Calculations on Ag2HgSiOTe3 in Cm with MACE-MPA-0+D3(BJ) (machine-learned potential) yield a volume of 26.1 Å³ per atom.

Experiment gives C5H10N2O6 (P21) at ambient pressure a volume of 9.01 Å³/atom (80 K, diffraction). Calculations on C5H10N2O6 in P2_1 (under 6 GPa pressure) with rVV10 (remark: doubtful: the cell isn't fully relaxed) yield a volume of 7.3 Å³ per atom.

Calculations on Sc6TeS4 in C2/m with r2SCAN+rVV10 yield a volume of 19.7 Å³ per atom.

Calculations on SrPb5Te6 in C2/m with PBEsol yield a volume of 34.0 Å³ per atom.

With GAM, we obtain for TiFe2Al in Fm-3m (remark: doubtful) a volume of 13.5 Å³ per atom.

With LDA, we obtain for MgZnSiAl2 in I4mm a volume of 17.1 Å³ per atom.

Calculations on ZnSc4As4S in R3m with PBEsol yield a volume of 26.0 Å³ per atom.

With r2SCAN, we obtain for NbSn3S5Se3 in Cm a volume of 24.8 Å³ per atom.